GGA-PBE run on SmCoO3 perovskite finished: mean atomic volume = 10.9 Å³ per atom [expt.: volume = 10.59 Å³/atom (diffraction)]
r²SCAN run on Fe3ZnC in R-3m, no. 166 finished: mean atomic volume = 11.3 Å³ per atom
GGA-PBEsol run on Na2FeRhO6 in R3, no. 146 finished: mean atomic volume = 11.6 Å³ per atom
r²SCAN run on MgZrPd2 in Fm-3m finished: mean atomic volume = 17.3 Å³ per atom